compound & space group & lab value & theory & volume [Å³/atom] \\
\hline
W$_{7}$Ti & Im$\bar{3}$m, No. 229 & - & r2SCAN & 16 \\
SbAs$_{3}$Te$_{6}$ & Cm, No. 8 & - & r2SCAN+D4 & 31 \\
Sb$_{3}$AsS$_{6}$ & Pmc2$_{1}$, No. 26 & - & r2SCAN+rVV10 & 24 \\
coloradoite (mercuric telluride) & - & volume = 33.50 Å³/atom (diffraction) & r2SCAN+rVV10 & 35 \\
Fe7Ti5O18 & P1 & - & r2SCAN+U & 11 \\
LaCaGe$_{3}$ & Cmcm, No. 63 & - & r2SCAN & 24 \\
Hf$_{2}$Ba$_{3}$O$_{7}$ & I4/mmm, No. 139 & - & PBE0 & 16 \\
Tl$_{3}$S$_{2}$ & Pm, No. 6 & - & r2SCAN+rVV10 & 29 \\
Zn2NCl & Pna21 & - & r2SCAN & 17 \\
Li4Zn3In & P-4m2 & - & r2SCAN & 15 \\
InZn$_{2}$AgTe$_{4}$ & I$\bar{4}$, No. 82 & - & r2SCAN+rVV10 & 31 \\
RuGaO$_{4}$ & Cmmm, No. 65 & - & r2SCAN & 10 \\
CaGe$_{2}$O$_{5}$ & Cmce, No. 64 & CaGe2O5 (P1): volume = 11.28 Å³/atom (diffraction) & r2SCAN & 11 \\
CoSc$_{6}$Sb$_{2}$ & P$\bar{6}$2m, No. 189 & - & r2SCAN & 22 \\
NbTi$_{2}$O$_{6}$ & P$\bar{3}$1m, No. 162 & - & r2SCAN+rVV10 & 11 \\
TaScC & P$\bar{3}$m1, No. 164 & - & r2SCAN & 15 \\
AlCa$_{3}$Sb$_{3}$ & Pnma, No. 62 & - & r2SCAN & 30 \\
AuLa$_{4}$Te$_{3}$ & Cmmm, No. 65 & - & r2SCAN & 33 \\
Ge$_{2}$Te$_{3}$ & P$\bar{3}$m1, No. 164 & - & optB86b-vdW & 27 \\
BaPtZn3 & Imma & - & r2SCAN & 22 \\
GdPd5Al2 & I4/mmm & - & r2SCAN & 16 \\
MgCu$_{2}$SiTe$_{3}$S & Cm, No. 8 & - & r2SCAN+rVV10 & 25 \\
lithium metasilicate & Cmc2$_{1}$, No. 36 & volume = 9.84 Å³/atom (diffraction) & PBE0 & 10 \\
Au3In2Ga & Cmcm & - & r2SCAN & 21 \\